When Cu₄Al in P2₁3, no. 198 ((001) plane strained biaxially by +2%) is calculated with DFT (PBEsol), the reflectivity at 589 nm is 66.44 %, the refractive index at a wavelength of 589 nm is 2.407, the extinction coefficient at 589 nm is 4.133, the refractive index at a wavelength of 193 nm is 1.148 and the extinction coefficient at 193 nm is 1.738.

When Y₃NiAl₃Ge₂ in P-62m, no. 189 is calculated with DFT (PBEsol), the reflectivity at 589 nm is 52.60 %, the refractive index at a wavelength of 589 nm is 4.187, the extinction coefficient at 589 nm is 2.904, the refractive index at a wavelength of 193 nm is 1.158 and the extinction coefficient at 193 nm is 2.192.

We ran DFT (PBEsol) on CaYSe₂ in R-3m, no. 166 ((0001) plane strained biaxially by +1.5%) and found that its reflectivity at 589 nm is 7.703 %, its refractive index at a wavelength of 589 nm is 1.577, its extinction coefficient at 589 nm is 0.440, its refractive index at a wavelength of 193 nm is 2.080 and its extinction coefficient at 193 nm is 2.041.

When PbHgSSe in P2/m is calculated with r2SCAN meta-GGA, the reflectivity at 589 nm is 53.48 %, the refractive index at a wavelength of 589 nm is 4.962, the extinction coefficient at 589 nm is 2.668, the refractive index at a wavelength of 193 nm is 1.159 and the extinction coefficient at 193 nm is 1.637.

When chalcopyrite cadmium tin arsenide ((110) plane strained biaxially by +1.5%) is calculated with r2SCAN meta-GGA, the reflectivity at 589 nm is 37.40 %, the refractive index at a wavelength of 589 nm is 3.292, the extinction coefficient at 589 nm is 1.616, the refractive index at a wavelength of 193 nm is 1.274 and the extinction coefficient at 193 nm is 2.220. In experiments on unstrained CdSnAs2 (I-42d), the refractive index is 3.7 (experimental value quoted from a compilation).

We ran GAM on Pt₃AgGa₂ in P4/mmm, no. 123 (remark: doubtful: it relaxed to a cell whose proportions differ from the given one's by over 8%) and found that its reflectivity at 589 nm is 55.52 %, its refractive index at a wavelength of 589 nm is 2.396, its extinction coefficient at 589 nm is 3.165, its refractive index at a wavelength of 193 nm is 2.004 and its extinction coefficient at 193 nm is 1.904.

When Sr₂InAg₄Ga₃ in P-4m2, no. 115 is calculated with r2SCAN meta-GGA (remark: doubtful), the reflectivity at 589 nm is 76.78 % and the extinction coefficient at 589 nm is 4.149.

When GaB₄P₄Sb in Imm2, no. 44 is calculated with DFT (PBEsol), the reflectivity at 589 nm is 31.62 %, the refractive index at a wavelength of 589 nm is 3.566, the extinction coefficient at 589 nm is 0.107, the refractive index at a wavelength of 193 nm is 1.750 and the extinction coefficient at 193 nm is 3.273.

We ran SCAN on SnSe (tin selenide) in I4/mmm, no. 139 and found that its reflectivity at 589 nm is 54.09 %, its extinction coefficient at 589 nm is 2.960, its refractive index at a wavelength of 193 nm is 1.184 and its extinction coefficient at 193 nm is 1.314. Experiment gives SnSe (Pnma) a refractive index of 3.8 (at 589 nm).

When InB₄P₃Sb₂ in R3m, no. 160 (at the lattice parameters of InB₄P₃As₂) is calculated with rev-vdW-DF2, the reflectivity at 589 nm is 38.06 %, the refractive index at a wavelength of 589 nm is 2.748, the extinction coefficient at 589 nm is 1.924, the refractive index at a wavelength of 193 nm is 1.804 and the extinction coefficient at 193 nm is 2.972.

When trirutile zinc tantalate ((100) plane strained biaxially by +1%) is calculated with HSE06+BSE, the reflectivity at 589 nm is 16.92 % and the refractive index at a wavelength of 589 nm is 2.398.

When Ti8SiC3 in R-3m is calculated with rMS-RPBEl, the reflectivity at 589 nm is 48.47 %, the refractive index at a wavelength of 589 nm is 2.857, the extinction coefficient at 589 nm is 2.702, the refractive index at a wavelength of 193 nm is 1.438 and the extinction coefficient at 193 nm is 2.436.

We ran DFT (PBEsol) on TaCo₂Al₅ in I4/mmm, no. 139 (at a pressure of 1.5 GPa) and found that its reflectivity at 589 nm is 55.97 %, its refractive index at a wavelength of 589 nm is 3.652, its extinction coefficient at 589 nm is 3.397, its refractive index at a wavelength of 193 nm is 1.631 and its extinction coefficient at 193 nm is 2.686.

When Pb₃Au₂Zn₂P₄ in P-3m1, no. 164 (+1.2% [11-20]/[0001] shear strain) is calculated with DFT (PBEsol), the reflectivity at 589 nm is 56.22 %, the refractive index at a wavelength of 589 nm is 4.322, the extinction coefficient at 589 nm is 3.341, the refractive index at a wavelength of 193 nm is 1.028 and the extinction coefficient at 193 nm is 2.080.

When Ga₄PBi₃ in P-43m, no. 215 is calculated with r2SCAN meta-GGA, the reflectivity at 589 nm is 38.14 %, the refractive index at a wavelength of 589 nm is 3.656, the extinction coefficient at 589 nm is 1.401, the refractive index at a wavelength of 193 nm is 0.925 and the extinction coefficient at 193 nm is 2.230.

We ran r2SCAN meta-GGA on AgCuF₆ in P312, no. 149 (+2.4% [1-100]/[0001] shear strain) and found that its reflectivity at 589 nm is 39.71 %, its refractive index at a wavelength of 589 nm is 1.814, its extinction coefficient at 589 nm is 2.029, its refractive index at a wavelength of 193 nm is 0.782 and its extinction coefficient at 193 nm is 0.193.

We ran DFT (PBEsol) on kesterite-type ZnCu₂GeSe₄ and found that its reflectivity at 589 nm is 27.09 %, its refractive index at a wavelength of 589 nm is 2.892, its extinction coefficient at 589 nm is 0.848, its refractive index at a wavelength of 193 nm is 1.966 and its extinction coefficient at 193 nm is 2.214.

We ran LAK on Sn₂BiSbTe₅ in P1, no. 1 and found that its reflectivity at 589 nm is 59.96 %, its refractive index at a wavelength of 589 nm is 3.825, its extinction coefficient at 589 nm is 3.864, its refractive index at a wavelength of 193 nm is 1.308 and its extinction coefficient at 193 nm is 1.300.

We ran r2SCAN meta-GGA on cubic CaVO₃ and found that its reflectivity at 589 nm is 10.84 %, its refractive index at a wavelength of 589 nm is 1.980, its extinction coefficient at 589 nm is 0.050, its refractive index at a wavelength of 193 nm is 1.766 and its extinction coefficient at 193 nm is 0.831.

When CaHgGe in Pnma, no. 62 is calculated with SCAN, the reflectivity at 589 nm is 59.19 %, the refractive index at a wavelength of 193 nm is 1.025 and the extinction coefficient at 193 nm is 1.802.

When ordered V₂Al₀.₅Ga₀.₅ in Cmmm, no. 65 is calculated with r2SCAN meta-GGA, the reflectivity at 589 nm is 51.26 %, the refractive index at a wavelength of 589 nm is 3.939, the refractive index at a wavelength of 193 nm is 1.798 and the extinction coefficient at 193 nm is 2.314.

We ran r2SCAN meta-GGA on AgIn in P6/mmm, no. 191 and found that its reflectivity at 589 nm is 78.25 %, its refractive index at a wavelength of 589 nm is 1.738, its extinction coefficient at 589 nm is 4.947, its refractive index at a wavelength of 193 nm is 0.706 and its extinction coefficient at 193 nm is 1.398.

We ran PBEsol0 on GeCl₃ in R-3, no. 148 (at a pressure of 4 GPa) (remark: doubtful: the result may owe much to the strain of another method's geometry) and found that its reflectivity at 589 nm is 9.192 %, its refractive index at a wavelength of 589 nm is 1.870, its refractive index at a wavelength of 193 nm is 2.235 and its extinction coefficient at 193 nm is 0.290.

When MnCdS₂ in P-4m2, no. 115 (at the lattice parameters of MnCoS₂) is calculated with rev-vdW-DF2, the reflectivity at 589 nm is 29.61 %, the refractive index at a wavelength of 589 nm is 3.171, the extinction coefficient at 589 nm is 0.789, the refractive index at a wavelength of 193 nm is 2.616 and the extinction coefficient at 193 nm is 1.845.

We ran r2SCAN meta-GGA on Rh8CuNi in P4/mmm (at 4 GPa) and found that its reflectivity at 589 nm is 80.94 %, its refractive index at a wavelength of 589 nm is 2.119, its extinction coefficient at 589 nm is 5.895, its refractive index at a wavelength of 193 nm is 0.743 and its extinction coefficient at 193 nm is 2.092.

We ran r2SCAN meta-GGA on Ti₄B₃C in Pm-3m, no. 221 and found that its reflectivity at 589 nm is 45.77 %, its refractive index at a wavelength of 589 nm is 2.034, its extinction coefficient at 589 nm is 2.408, its refractive index at a wavelength of 193 nm is 1.988 and its extinction coefficient at 193 nm is 2.444.

We ran r2SCAN+D3(BJ) on TiSn₃SSe₇ in Pm, no. 6 ((001) plane strained biaxially by -1.6%) and found that its reflectivity at 589 nm is 29.30 %, its refractive index at a wavelength of 589 nm is 3.111, its extinction coefficient at 589 nm is 0.837, its refractive index at a wavelength of 193 nm is 2.020 and its extinction coefficient at 193 nm is 2.328.

We ran HSE06+BSE on Zn2LuSbO6 in C2/m and found that its reflectivity at 589 nm is 12.73 % and its refractive index at a wavelength of 589 nm is 2.110.

We ran rev-vdW-DF2 on P₂S₃ (diphosphorus trisulfide) in Pnma, no. 62 (remark: doubtful) and found that its reflectivity at 589 nm is 45.09 %, its refractive index at a wavelength of 589 nm is 4.630 and its extinction coefficient at 589 nm is 1.426.

When Sc2CoNiZn2 in Pmma is calculated with DFT (PBEsol), the reflectivity at 589 nm is 58.98 %, the refractive index at a wavelength of 589 nm is 2.886, the extinction coefficient at 589 nm is 3.611, the refractive index at a wavelength of 193 nm is 1.391 and the extinction coefficient at 193 nm is 1.738.

When MnNi₂Al₃ in P4/mmm, no. 123 is calculated with DFT (PBEsol), the reflectivity at 589 nm is 49.61 %, the refractive index at a wavelength of 589 nm is 2.466, the extinction coefficient at 589 nm is 2.750, the refractive index at a wavelength of 193 nm is 1.799 and the extinction coefficient at 193 nm is 2.401.

We ran r2SCAN meta-GGA on NbIr in Pmma, no. 51 and found that its reflectivity at 589 nm is 55.81 %, its extinction coefficient at 589 nm is 3.371, its refractive index at a wavelength of 193 nm is 1.410 and its extinction coefficient at 193 nm is 2.856.